Computed values

At the rev-vdW-DF2 level, K$_{2}$TaSBr$_{5}$ [#107] (remark: doubtful) shows a directionally averaged hole effective mass (harmonic mean) of 1.115 mₑ.

At the DFT-r2SCAN level, Al$_{4}$PN$_{2}$Sb [#6] shows a volume of 15.5 Å^3/atom.

According to MACE-MPA-0 (machine-learned potential), Mg$_{4}$SnGeO$_{8}$ [#156] has a formation enthalpy of -2.32 eV per atom.

According to DFT-HSE06, ZrTiNi [#129] has a C$_{33}$ of 177.1 GPa, a C$_{44}$ of 50.33 GPa, an isotropic Poisson ratio (VRH) of 0.339, a polycrystalline longitudinal elastic wave velocity v$_{l}$ of 5.526 km/s, a transverse wave speed c$_{T}$ in a polycrystalline solid of 2.729 km/s and a θ$_{D}$ from elastic constants of 359.1 K.

At the HSE06+D3(BJ) level, hafnium triselenide (HfSe$_{3}$) [#11] (under uniaxial strain of +1.5% in the [010] direction) shows a calculated band gap E$_{g}$ of 0.73 eV. In experiments on unstrained HfSe3 (P21/m), the band gap is 1.02 eV.

According to DFT-HSE06, Ti$_{2}$MoGa [#123] has a volume of 15.7 Å^3/atom.

According to DFT-r2SCAN, Li$_{2}$TlGaTe$_{4}$ [#82] (under uniaxial strain of -1% in the [001] direction) (remark: without LO-TO splitting) has a highest-frequency Γ mode without LO–TO splitting of 328 cm⁻¹.

According to r2SCAN+SOC, platinum ditelluride (PtTe$_{2}$) [#58] has a volume of 26.1 Å^3/atom. Experiment gives PtTe2 (P-3m1) a volume of 24.43 Å³/atom (diffraction).

According to DFT-HSE06, Hg$_{2}$Zn$_{2}$S$_{3}$Te [#156] has a volume of 25.0 Å^3/atom.

According to mBEEF, VPd$_{2}$Au [#123] has a formation enthalpy of -0.27 eV per atom.

According to PET-OMat-S (machine-learned potential), MgRhNi2C [P4/mmm] has a formation enthalpy of -0.22 eV per atom.

At the DFT-PBEsol level, Cs3LuBrCl5 [P1] shows an ε$_{s}$ of 7.1.

At the DFT-r2SCAN level, Pt4SiGe3 [Cm] shows a D$_{calc}$ of 12.45 g/cm³, an average nearest-neighbor distance of 2.425 angstrom, an a-axis lattice constant of 13.13 angstrom, a b-axis lattice constant of 3.853 angstrom, a c of 5.526 angstrom and an angle β between the conventional lattice vectors a and c of 101.6 deg.

At the DSH level, GaAl3N4 [P3m1] (-0.75% uniaxial strain along [0001]) shows a calculated E$_{g}$ (direct) of 5.457 eV. When Al0.75Ga0.25N (alloy, wurtzite, P63mc) is measured, the band gap is 5.25 eV (film, 300 K, deep-UV photoluminescence).

According to PBEsol+D3(BJ), SrZnO2 [R-3m] (+2.4% biaxial strain in the (0001) plane) has a volume of 18.7 Å^3/atom. Experiment gives unstrained SrZnO2 (Pnma) a volume of 13.90 Å³/atom (diffraction).

At the DFT-r2SCAN level, NbNi [#123] shows a volume of 14.0 Å^3/atom.

According to PET-OMAD-S (machine-learned potential), Al$_{7}$P$_{2}$As$_{4}$Sb [#160] has a C$_{44}$ of 31.28 GPa, an isotropic Poisson ratio (VRH) of 0.284, a Vickers hardness (empirical model) of 5.193 GPa, a polycrystalline longitudinal elastic wave velocity v$_{l}$ of 5.723 km/s, a transverse wave speed c$_{T}$ in a polycrystalline solid of 3.146 km/s and a θ$_{D}$ from elastic constants of 367.4 K.

At the DFT-PBEsol level, Fe3MnCo2 [Cmmm] (remark: doubtful; without LO-TO splitting) shows a highest-frequency Γ mode without LO–TO splitting of 279 cm⁻¹.

At the DFT (LDA) level, MgYPdCu [#216] (remark: doubtful: it includes the strain energy of another functional's geometry) shows a formation enthalpy of -0.46 eV per atom.

According to r2SCAN-L, TiPt2S2Se4 [P3m1] (-0.5% biaxial strain in the (0001) plane) has a DOS within ~0.2 eV of E$_{F}$ of 0.213 states/eV per atom.

According to DFT-r2SCAN, In3AlP3As [Cm] has a formation enthalpy of -0.45 eV per atom.

At the DFT-PBEsol level, LaPbO$_{2}$Br [#107] (under biaxial strain of -1% in the (001) plane) (remark: without LO-TO splitting) shows a highest-frequency Γ mode without LO–TO splitting of 430 cm⁻¹.

At the DFT-HSE06 level, Pt$_{3}$Au$_{6}$ZnHg$_{2}$ [#35] (under biaxial strain of +1% in the (100) plane) shows a calculated band gap E$_{g}$ of 0.00 eV.

According to DD-r2SCANH, InAl$_{5}$PAs$_{5}$ [#25] (under an applied pressure of 4 GPa) has a calculated E$_{g}$ (direct) of 2.169 eV.

According to DFT-PBEsol, MgLa2Y [P4mm] has a volume of 30.7 Å^3/atom.

At the DFT-r2SCAN level, BaSr$_{2}$S$_{3}$ [#164] shows a C$_{33}$ of 83.23 GPa, a C$_{44}$ of 39.14 GPa, an isotropic Poisson ratio (VRH) of 0.238, a polycrystalline longitudinal elastic wave velocity v$_{l}$ of 4.869 km/s, a transverse wave speed c$_{T}$ in a polycrystalline solid of 2.854 km/s and a θ$_{D}$ from elastic constants of 305.2 K.

At the DFT-HSE06 level, cubic yttrium oxyfluoride [#216] shows a calculated E$_{g}$ (direct) of 7.507 eV. In the lab, YOF (R-3m) shows a band gap of 7.2 eV (powder).

At the SCAN level, TaTi2W3 [P4/mmm] shows a volume of 15.9 Å^3/atom.

According to DFT-HSE06, RbNaCdTe$_{2}$ [#119] has an a-axis lattice constant of 4.771 angstrom, a c of 15.59 angstrom, a D$_{calc}$ of 4.455 g/cm³ and an average nearest-neighbor distance of 3.167 angstrom.

At the DFT-HSE06 level, MgZn$_{3}$SeS$_{2}$Te [#38] shows a calculated band gap E$_{g}$ of 2.09 eV.

At the DFT-HSE06 level, Pb$_{2}$FeNbO$_{6}$ [#123] shows a lowest optical-branch frequency at the BZ center (negative for an imaginary mode) of -178.0 cm⁻¹.

At the PET-OMAD-S+D3(BJ) (machine-learned potential) level, wurtzite zinc sulphide [#186] (under uniaxial strain of -3% in the [1$\bar{1}$00] direction) shows a ΔE vs. the undeformed cell of 4.969 meV per atom and a σ (uniaxial, tension positive) of -2.743 GPa.